Computed values

crystal & space group & system & functional & remark & result & measured \\
\hline
rhombohedral calcium titanium trioxide & R$\bar{3}$ & - & PBEsol+U & - & calculated energy band gap 3.84 eV & CaTiO3 (orthorhombic perovskite, Pnma): band gap = 3.5 eV \\
rutile GeO2 & P42/mnm & Bi substituting for Ge, 1 in 8 & optB88-vdW & doubtful: it includes the strain energy of another functional's geometry & substitution energy E$_{sub}$ 4.01 eV & - \\
(100)-oriented orthorhombic NaBiSSe surface & Pmn2$_{1}$ & d$_{slab}$ = 4.2 Å & GGA-PBE & - & conduction band minimum below the vacuum level 3.03 eV & - \\
Si5C3 & P1 & neutral C-on-Si antisite (next to 3 C), 32-atom cell & GGA-PBEsol & doubtful: it relaxed to a cell whose proportions differ from the given one's by over 8% & mean density of states in a window of roughly ±0.4 eV centred on E$_{F}$ 0.125 states/eV per atom & - \\
orthorhombic Si$_{5}$CGe$_{4}$ & Imm2 & - & r2SCAN meta-GGA & - & calculated electronic gap between occupied and empty levels 0.000 eV & - \\
(11$\bar{2}$0)-oriented hexagonal dinickel germanide surface & P6$_{3}$/mmc & d$_{slab}$ = 7.9 Å & MACE-MPA-0 (machine-learned potential) & - & E$_{surf}$ 1.32 J/m² & - \\
orthorhombic HfTaSi & Fmmm & niobium replacing tantalum (NbTa), with 12.5% niobium & GGA-PBE & - & mean density of states in a window of roughly ±0.4 eV centred on E$_{F}$ 0.537 states/eV per atom & - \\
(10$\bar{1}$0)-oriented hexagonal iron palladium surface & P6$_{3}$/mmc & d$_{slab}$ = 7.0 Å & GGA-PBEsol & - & avg. NN distance r$_{NN}$ 2.539 Å; height difference between the highest and lowest nuclei in the film 6.022 Å; shortest interatomic distance 2.495 Å & - \\
triclinic Al$_{4}$BAs$_{4}$Sb & P1 & germanium replacing aluminum (GeAl) (site 1 of 4), substituted fraction x = 1/12 & MS2 & - & calculated maximum gap around the Fermi energy 0.726 eV; calculated electronic gap between occupied and empty levels 0.000 eV & - \\
(100)-oriented CdSb-type zinc monoantimonide surface & - & d$_{slab}$ = 9.4 Å & HSE06@PBE & - & calculated energy band gap 1.30 eV & bulk ZnSb (Pbca): band gap = 0.5 eV (298 K) \\
(11$\bar{2}$0)-oriented rhombohedral InBNSb surface & R3m & d$_{slab}$ = 7.2 Å & PET-MAD-S 1.6 (machine-learned potential) & - & E$_{surf}$ 0.65 J/m² & - \\
MgHf2O5 & Cmcm & (001) surface, 15.5 Å film & GGA-PBE & - & valence band maximum below the vacuum level 5.45 eV & - \\